Calculated properties

cubic TaC
functional: PBE
incompressibility: 326 GPa
experiment: bulk modulus 330 GPa (298 K, isothermal)

BN (F-43m)
functional: r²SCAN+rVV10
E_f: -1.39 eV per atom
experiment: formation enthalpy -266.8 kJ/mol (cubic (c-BN), 298 K, fluorine combustion calorimetry)

BaCuSeF (P4/nmm)
functional: HSE06
E_f: -2.23 eV per atom

monteponite (CdO)
functional: B3LYP
NAC-corrected ω_max at Γ: 451 1/cm
wavenumber of the LO mode at the zone centre: 451 1/cm
experiment: zone-centre LO phonon 65.5 meV

RbCoF3 (Pm-3m)
functional: optB86b-vdW
remark: the highest polar mode's
zone-centre transverse optical phonon frequency: 369 1/cm

rock-salt TiC (Fm-3m)
functional: PET-MAD (a learned potential that was trained on r²SCAN), at its own relaxed structure and not DFT's
E_f: -1.00 eV per atom
experiment: formation enthalpy -184.1 kJ/mol (NaCl type, 298 K)

BaEr2CuO5 (Pnma)
functional: HSE06+D3
cell volume per atom: 12.9 Å3/atom
experiment: volume 13.40 Å³/atom (diffraction)

Ta4AlC3 MAX phase
functional: PBEsol
G_iso: 160 GPa
isotropic Young's modulus: 395 GPa
ν (polycrystalline): 0.236
second-order elastic constant C11: 465 GPa
second-order elastic constant C12: 159 GPa
second-order elastic constant C13: 153 GPa
experiment: shear modulus 132 GPa (β, 413 MAX phase), Young's modulus 324 GPa (β, 413 MAX phase), Poisson's ratio 0.23 (β)

K2SiO3 (P2_1/c)
functional: r²SCANh
cell volume per atom: 16.6 Å3/atom
experiment: volume 16.80 Å³/atom (diffraction)

LaPO4 (P2_1/c)
functional: MS2
lattice parameter a: 6.474 angstrom
b: 7.087 angstrom
cell parameter along the c axis: 8.261 angstrom
unit cell parameter beta: 126.18 °
experiment: a = 6.839, b = 7.075, c = 6.508 Å (monazite, P21/n setting, powder XRD, on the paper's own axes)

NaCl-type NaH
functional: RPBE
cell volume per atom: 14.9 Å3/atom
experiment: volume 14.53 Å³/atom (diffraction)

AgPd(IO3)3 (P-1)
functional: revTPSS
remark: it relaxed far from the starting structure
E_f: -0.24 eV per atom

ThOTe (P4/nmm)
functional: MS2
cell volume per atom: 21.1 Å3/atom
experiment: volume 21.27 Å³/atom (100 K, diffraction)

La3Si2 (P4/mbm)
functional: r²SCAN+rVV10
cell volume per atom: 27.9 Å3/atom

orthorhombic Ag2SO4 (Fddd)
functional: r²SCAN0
lattice parameter a: 5.741 angstrom
b: 10.523 angstrom
cell parameter along the c axis: 12.588 angstrom
experiment: a = 5.82 Å (oF56, on the paper's own axes)

orthorhombic SrPbO3 (Pnma), on the r2SCAN structure
functional: evGW0
calculated band gap: 1.66 eV
experiment: band gap 1.76 eV (optical)

hcp Er
functional: SCAN
remark: 4f moments left out
Er spin magnetic moment ms: 0.21 μB
experiment: ordered moment 9 μB (hcp, for Er, neutron diffraction)

NaCl-type YbSe
functional: HSEsol
G_iso: 39.5 GPa
isotropic Young's modulus: 95.0 GPa
ν (polycrystalline): 0.203
second-order elastic constant C11: 133 GPa
second-order elastic constant C12: 13.3 GPa
second-order elastic constant C13: 13.3 GPa

Cr2O3 (R-3c)
functional: BEEF-vdW
E_f: -2.03 eV per atom
experiment: formation enthalpy -1130.4 kJ/mol, or -2.3432 eV/atom (rhombohedral, 298 K)

211 MAX phase Ta2AlC
functional: rVV10
remark: the same as without the splitting, since it is a metal in rVV10
NAC-corrected ω_max at Γ: 641 1/cm

Ba3Tb2P4S16 (Pbcn)
functional: BLYP
cell volume per atom: 28.0 Å3/atom
experiment: volume 24.74 Å³/atom (293 K, diffraction)

rock-salt PbTe (Fm-3m)
functional: PBE+D3
remark: of the electrons alone, at long wavelengths
refractive index: 5.32
n_max − n_min: 0.000
experiment: refractive index 5.73 (extrapolated to infinite wavelength)

antifluorite K2Te
functional: rev-vdW-DF2
cell volume per atom: 44.8 Å3/atom
experiment: volume 46.50 Å³/atom (diffraction)

rock-salt NaBr
functional: optB88-vdW
zone-centre transverse optical phonon frequency: 141 1/cm
experiment: zone-centre TO phonon 134 cm⁻¹ (infrared reflectivity oscillator fit)

Pb3BiV3O12 (Cc)
functional: LAK
cell volume per atom: 17.1 Å3/atom

L12 UAl3
functional: BLYP
E_f: -0.26 eV per atom
experiment: formation enthalpy -114.3 kJ/mol, or -0.2962 eV/atom

CuSO4·5H2O (P-1)
functional: LAK
calculated direct band gap: 1.72 eV

XA-type Fe2CoSi
functional: BLYP
Fe spin magnetic moment ms: 2.64 μB
Co spin magnetic moment ms: 1.05 μB

Cu2CdSiS4 (Pmn2_1)
functional: optB86b-vdW
cell volume per atom: 19.2 Å3/atom
experiment: volume 19.24 Å³/atom (diffraction)

rock-salt LiCl (Fm-3m), geometry optimized with r2SCAN
functional: r²SCAN with independent particles and HSE06's gap, at long wavelengths
refractive index: 1.71
n_max − n_min: 0.000
experiment: refractive index 1.662 (at 589.3 nm, immersion method)

MgS (F-43m)
functional: B3LYP
cell volume per atom: 23.2 Å3/atom
experiment: MgS (Fm-3m): volume 17.61 Å³/atom (diffraction)

monoclinic CuF2
functional: AM05
lattice parameter a: 3.354 angstrom
b: 4.578 angstrom
cell parameter along the c axis: 5.304 angstrom
unit cell parameter beta: 119.57 °
experiment: a = 3.302, b = 4.56, c = 5.352 Å (295 K, powder X-ray diffraction, on the paper's own axes)